Calculated properties

CoAuLa₂Sb₄ [P4̄m2], +1.5% biaxial strain in the (001) plane
functional: PET-OMat-S (machine-learned potential)
E_strain: 2.878 meV atom⁻¹
mean in-plane stress σ∥ (positive = tensile): 1.181 GPa

BaPCl [Cc], -2% biaxial strain in the (001) plane
functional: PET-OMAD-S (machine-learned potential)
V/N: 29.1 Å³/atom

Cu₂NCl [C2]
functional: DFT (PBEsol)
V/N: 16.0 Å³/atom

NbW₂TiSi₄ [Pmm2]
functional: DFT (LDA)
formation enthalpy: -0.30 eV per atom

NiCoSi₂ [Pmc2₁], +3% biaxial strain in the (010) plane, other dimensions held
functional: PET-OMAD-S (machine-learned potential)
E_strain: 26.72 meV atom⁻¹
mean in-plane stress σ∥ (positive = tensile): 11.41 GPa

Bi₃Ba₄NaO [I4/mcm], +1% uniaxial strain along [001]
functional: DFT (PBEsol)
remark: doubtful: the gap is so narrow that the bands may be inverted
CBM effective mass: 0.39 mₑ

HgNaAs [P4/nmm]
functional: DFT (PBEsol)
formation enthalpy: -0.19 eV per atom

ZnMgSiO₄ [I2₁2₁2₁]
functional: HSE06@PBE
calculated min. direct gap: 5.405 eV

MoZr₃N₄ [P6̄m2]
functional: DFT (r2SCAN)
V/N: 11.5 Å³/atom

CuPt-ordered InAlP2 [R3m], -3% biaxial strain in the (0001) plane
functional: DFT (PBE)
E_strain: 21.04 meV atom⁻¹
mean in-plane stress σ∥ (positive = tensile): -4.951 GPa

K₂ClBr [R3̄m], -0.5% biaxial strain in the (0001) plane
functional: AM05
CBM effective mass: 0.41 mₑ

w-BN, -0.75% biaxial strain in the (0001) plane
functional: GFN1-xTB (tight binding)
V/N: 5.8 Å³/atom
experimental value: unstrained BN (F-43m): volume 5.91 Å³/atom (diffraction)